Computed values

With DFT (PBE), we obtain for RuFe in R-3m, No. 166 (remark: not the ground state) a density of 10.20 g/cm³, a mean distance to the nearest neighbour of 2.609 Å, a lattice constant a of 2.639 Å, a lattice constant c of 12.70 Å and a shortest distance from Ru to another atom of 2.609 Å. With DFT (PBE), we obtain for Mg3Cu3Bi4 in P-43m a density of 6.643 g/cm³, a mean distance to the nearest neighbour of 2.788 Å, a lattice constant a of 6.502 Å and a mean distance from the Bi site to its 6 nearest neighbours of 2.846 Å. Calculations on TiMo₃S₄Te₄ in P3m1, No. 156 with rVV10 yield a density of 6.020 g/cm³, a mean distance to the nearest neighbour of 2.594 Å, a lattice constant a of 3.404 Å, a lattice constant c of 26.78 Å and a mean distance from the Ti site to its 6 nearest neighbours of 2.778 Å. With DFT (PBE), we obtain for Zr₈Al₂C₃N₃ in P-3m1, No. 164 a density of 6.089 g/cm³, a lattice constant a of 3.286 Å and a mean distance from the Zr site to its first shell of neighbours of 2.309 Å. Calculations on Ge3S2Se2Te2 in C2/m with rev-vdW-DF2 yield a density of 5.359 g/cm³, a mean distance to the nearest neighbour of 2.533 Å, a lattice constant a of 14.01 Å, a lattice constant b of 3.371 Å, a lattice constant c of 9.593 Å and a β of the conventional cell of 108.0 °. With DFT (PBEsol), we obtain for MnCuSb in F-43m (remark: not the ground state) a density of 7.484 g/cm³, a mean distance to the nearest neighbour of 2.587 Å, a lattice constant a of 5.974 Å and a mean distance from the Cu site to its 8 nearest neighbours of 2.587 Å. As measured, it has a = 6.088 Å (cubic half-Heusler). With DFT (PBEsol), we obtain for Mo6PtSi in Pm-3 a density of 11.17 g/cm³, a mean distance to the nearest neighbour of 2.488 Å, a lattice constant a of 4.916 Å and a mean distance from the Si site to its 12 nearest neighbours of 2.735 Å. With DFT (PBE), we obtain for spinel CoRh₂O₄ (-1.5% (001) biaxial strain) a density of 7.051 g/cm³, a mean distance to the nearest neighbour of 1.993 Å, a shortest distance from Co to its first shell of neighbours of 1.967 Å, a longest distance from Co to its first shell of neighbours of 1.967 Å and a strain normal to the (001) plane of 1.664 %. With r2SCAN meta-GGA, we obtain for Pb₂ZrSnSe₆ in Cm, No. 8 a density of 5.387 g/cm³, a mean distance to the nearest neighbour of 2.595 Å, a lattice constant a of 13.14 Å, a lattice constant b of 8.640 Å, a lattice constant c of 6.030 Å and a β of the conventional cell of 98.64 °. With r2SCAN meta-GGA, we obtain for YInN₂ in R-3m, No. 166 a density of 7.069 g/cm³ and a mean distance to the nearest neighbour of 2.385 Å. Calculations on SrMnO3 in Pm-3m with DFT (PBEsol) (remark: not the ground state) yield a density of 5.814 g/cm³, a mean distance to the nearest neighbour of 2.052 Å, a lattice constant a of 3.790 Å and a shortest distance from Mn to another atom of 1.895 Å. In the lab, SrMnO3 (Pm-3m) shows a = 3.806 Å (room-temperature powder XRD). Calculations on antiperovskite Ca₃SbN (-1% axial strain in the [110] direction) with DFT (PBEsol) yield a density of 3.864 g/cm³, a mean distance to the nearest neighbour of 2.588 Å, a shortest distance from N to its first shell of neighbours of 2.391 Å, a longest distance from N to its first shell of neighbours of 2.405 Å and a mean transverse strain of 0.171 %. Calculations on VTa3Si4 in Pmm2 with DFT (PBE) yield a density of 9.513 g/cm³, a mean distance to the nearest neighbour of 2.601 Å, a lattice constant a of 3.177 Å, a lattice constant b of 7.957 Å, a lattice constant c of 4.875 Å and a mean distance from the V site to its 10 nearest neighbours of 2.707 Å. Calculations on ZrSnS₄ in Cmmm, No. 65 with DFT (PBEsol) yield a density of 4.116 g/cm³, a mean distance to the nearest neighbour of 2.507 Å, a lattice constant a of 8.507 Å, a lattice constant b of 8.627 Å, a lattice constant c of 3.718 Å and a mean distance from the Zr site to its 6 nearest neighbours of 2.529 Å. Calculations on Ge₂Si₃C₅ in Cm, No. 8 with DFT (PBE) yield a density of 4.311 g/cm³, a mean distance to the nearest neighbour of 1.912 Å, a lattice constant a of 10.48 Å, a lattice constant b of 3.161 Å, a lattice constant c of 7.742 Å and a β of the conventional cell of 119.5 °. Calculations on ZrCoBi in F-43m, No. 216 (+0.75% axial strain in the [110] direction) with DFT (PBEsol) yield a density of 10.27 g/cm³, a mean distance to the nearest neighbour of 2.652 Å, a shortest distance from Bi to its first shell of neighbours of 2.656 Å, a longest distance from Bi to its first shell of neighbours of 2.667 Å and a mean transverse strain of -0.220 %.